Simulation summary

Crystal & Symmetry & System & Theory & Volume [Å³ per atom] & experimental value \\
\hline
NaCl-type CaSe & - & at 2 GPa & MS2 & 25.2 & - \\
ordered ZnSe₀.₅Te₀.₅ & P4̄m2 & at 2 GPa & LDA & 23.8 & - \\
δ-TiN & - & -2% uniaxial strain along [111] & SevenNet-l3i5 (machine-learned potential) & 9.5 & unstrained TiN (Fm-3m): volume = 9.51 Å³/atom (diffraction) \\
CaCd2Sb2 & P-3m1 & - & PBE & 29.3 & volume = 28.44 Å³/atom (diffraction) \\